DFT results

Cs2SrZnBr6 (I4/m) by PET-OMat-S+D3(BJ) (machine-learned potential) -> formation energy from the elements -1.87 eV per atom
niobium oxytrichloride (P4_2/mnm), biaxially strained by -3.6% in the (001) plane, cell otherwise fixed by r²SCAN+D3(BJ) -> E_strain 8.693 meV per atom, average in-plane normal stress (+ tensile, − compressive) -1.715 GPa
Cd2HfGeO6 (R3) by PBE+rVV10L (remark: doubtful: it includes the strain energy of another functional's geometry) -> formation energy from the elements -2.02 eV per atom
Y2InGaS6 (P-6m2) by PBEsol (remark: doubtful: the gap is so narrow that the bands may be inverted) -> effective mass of electrons 0.16 m0
silica (Pna2_1), +0.75% [100]/[010] shear strain by optB88-vdW -> calculated minimum direct energy gap 5.510 eV; vs experiment: unstrained SiO2 (P42/mnm): optical gap = 8.75 eV (single crystal, 290 K, optical absorption threshold)
4H-silicon carbide, +3% uniaxial deformation along [0001], cell otherwise fixed by HSE06 -> calculated minimum direct energy gap 4.308 eV; vs experiment: unstrained SiC (3C, F-43m): smallest direct gap = 5.8 eV (X5v-X1c critical point transition, assigned with band calculation, reflectivity)
TiMoN (R3m) by PET-OMAD-S (machine-learned potential) -> volume 11.9 Å³ per atom
NaLi2F3 (I4/mmm) by PBE -> stiffness matrix element C33 105.6 GPa, stiffness matrix element C44 27.60 GPa
SiGe (P3m1), +2.4% biaxial strain in the (0001) plane by PBEsol (remark: without LO-TO splitting) -> highest optical phonon frequency at Γ 450 cm^-1; vs experiment: Si0.5Ge0.5 (diamond-type random alloy, Fd-3m): highest zone-centre phonon = 490 cm⁻¹ (film, 300 K, Raman scattering)
B1 lithium chloride, under an applied pressure of 6 GPa by LDA -> volume 13.6 Å³ per atom; vs experiment: LiCl (Fm-3m) at ambient pressure: volume = 17.00 Å³/atom (diffraction)
Al8Te2Se3S3 (Cm), -2.25% biaxial strain in the (100) plane by r²SCAN+D3(BJ) -> effective mass of electrons 0.50 m0
Ag3Sn (Pm-3m) by PBE -> calculated energy band gap 0.00 eV; vs experiment: Ag3Sn (Pmmn): band gap = 0 eV (a metal, no gap)